With DD-RSH-CAM, we obtain for AgCd2AlTe4 [I-42m, no. 121] (ε_biax = +3% in the (001) plane, all other strains zero) a theoretical VBM–CBM gap of 1.73 eV.

Calculations on Ni3Pb [P63/mmc, no. 194] with EAM (force field) (remark: doubtful: it relaxed to a cell whose proportions differ from the given one's by over 8%) yield a volume of 16.6 Å³ per atom.

Calculations on K2GaO2F [P-3m1] with PET-OMat-S (machine-learned potential) (remark: without LO-TO splitting) yield a highest phonon wavenumber at q = 0 (without LO–TO splitting) of 496 1/cm.

Calculations on Gd2Si2O7 [C2/m, no. 12] (under 5 GPa pressure) with DD-r²SCANH yield a theoretical VBM–CBM gap of 7.76 eV.

Calculations on Na3SeO4F [P-43m] with DFT-PBEsol yield a theoretical VBM–CBM gap of 3.94 eV.

Calculations on ScTe [P63/mmc, no. 194] (under 1.5 GPa pressure) with DFT-PBEsol (remark: without LO-TO splitting) yield a highest phonon wavenumber at q = 0 (without LO–TO splitting) of 241 1/cm.

Experiment gives BaYAgTe3 (Cmcm) a volume of 31.42 Å³/atom (diffraction). Calculations on BaYAgTe3 [Cmcm, no. 63] with DFT-r2SCAN yield a volume of 32.8 Å³ per atom.

Calculations on InAlSe2 [R3m, no. 160] with DFT-PBEsol yield a bulk elastic modulus of 52 GPa.